{"formula": "MgAgP", "sg": "P-62m", "xc": "LDA", "lowest zone-center optical phonon frequency (negative if imaginary) [1/cm]": 71.19}
{"formula": "Ge3C", "sg": "P63mc", "xc": "GFN1-xTB (tight binding)", "cell volume per atom [Å^3/atom]": 19}
{"formula": "W4Mo", "sg": "C2/m", "xc": "LAK", "calculated band gap [eV]": 0.0}
{"formula": "Cu₂CdSnO₄", "sg": "P3̄m1", "case": "at 16 GPa", "xc": "PBEsol", "ΔV/V0 [%]": -12.03}
{"formula": "NaCl-type AlP", "xc": "PBE", "average DOS within approximately ±0.2 eV of the Fermi level [states/eV per atom]": 0.339, "mean Fermi velocity ⟨vF⟩ [10⁵ m/s]": 6.496, "relative energy vs. the wurtzite polymorph [meV per atom]": 283.7}
{"formula": "RuPdCo₂Ge₄", "sg": "Pm", "xc": "PBE", "average DOS within approximately ±0.2 eV of the Fermi level [states/eV per atom]": 0.403, "spin polarization ratio near the Fermi energy [%]": -15.72, "largest single-site spin moment (m_max) [Bohr magnetons]": 0.640}
{"formula": "4H-ZnS", "sg": "P63mc", "xc": "LDA", "cell volume per atom [Å^3/atom]": 19, "experiment": "volume = 19.81 Å³/atom (4-layer polytype, diffraction)"}
{"formula": "perovskite CsCdF₃", "xc": "r2SCAN", "cell volume per atom [Å^3/atom]": 18}
{"formula": "Cr2Tl", "sg": "I4/mmm", "case": "-1.5% biaxial strain in the (001) plane", "xc": "PBE", "cell volume per atom [Å^3/atom]": 15}
{"formula": "zinc-blende Sn₀.₅Ge₀.₅", "case": "at 1 GPa", "xc": "r2SCAN+rVV10", "cell volume per atom [Å^3/atom]": 28}
{"formula": "HfO2", "sg": "Pca21", "case": "+2% biaxial strain in the (001) plane, other dimensions held", "xc": "PBE", "me* [m_e]": 1.89}
{"formula": "Ba₂ScNbO₆", "sg": "Pmm2", "case": "+1.2% biaxial strain in the (010) plane", "xc": "r2SCAN", "cell volume per atom [Å^3/atom]": 14}
{"formula": "Ge₂Ga₂Te₅", "sg": "P3̄m1", "case": "+2.4% biaxial strain in the (0001) plane, other dimensions held", "xc": "rev-vdW-DF2", "remark": "doubtful", "average DOS within approximately ±0.2 eV of the Fermi level [states/eV per atom]": 0.379, "strain-induced change in total energy [meV per atom]": 9.274}
{"formula": "Ti₂CuZnSi₄", "sg": "P4̄m2", "case": "+1.2% biaxial strain in the (110) plane", "xc": "PBEsol", "average DOS within approximately ±0.2 eV of the Fermi level [states/eV per atom]": 0.201, "strain-induced change in total energy [meV per atom]": 3.680, "average in-plane stress (tensile positive) [GPa]": 3.645}
{"formula": "NbMoCo10", "sg": "R-3", "xc": "SevenNet-0 (machine-learned potential)", "bulk modulus K [GPa]": 194}
{"formula": "InAlO₃", "sg": "R3c", "xc": "HSE06", "calculated band gap [eV]": 3.9}
{"formula": "ZnSiN₂", "sg": "R3m", "xc": "PBE", "calculated band gap [eV]": 0.6}
{"formula": "LaYAl₂O₆", "sg": "R32", "xc": "GW (G0W0 from PBE)", "calculated band gap [eV]": 6.8}
{"formula": "TaWMo₃Cu", "sg": "R3m", "xc": "EAM (force field)", "cell volume per atom [Å^3/atom]": 16}
{"formula": "Mg₃InGaO₆", "sg": "R3m", "xc": "SevenNet-l3i5 (machine-learned potential)", "remark": "without LO-TO splitting", "highest phonon wavenumber at q = 0 (without LO–TO splitting) [1/cm]": 638}
{"formula": "Ta₂O₅", "sg": "Cmmm", "xc": "PBE", "remark": "doubtful", "me* [m_e]": 0.40}
{"formula": "PtPdSe2S2", "case": "sheet, +1.5% uniaxial strain along a shortest lattice vector, other dimensions held", "xc": "MACE-MPA-0 (machine-learned potential)", "strain-induced change in total energy [meV per atom]": 2.336, "σ2D (uniaxial, tensile positive) [N/m]": 0.912}
{"formula": "MgCdAl₄O₈", "sg": "F4̄3m", "xc": "WC", "cell volume per atom [Å^3/atom]": 10}
{"formula": "Na₂ZnSiO₄", "sg": "C222₁", "xc": "MACE-MPA-0 (machine-learned potential)", "remark": "without LO-TO splitting", "highest phonon wavenumber at q = 0 (without LO–TO splitting) [1/cm]": 909}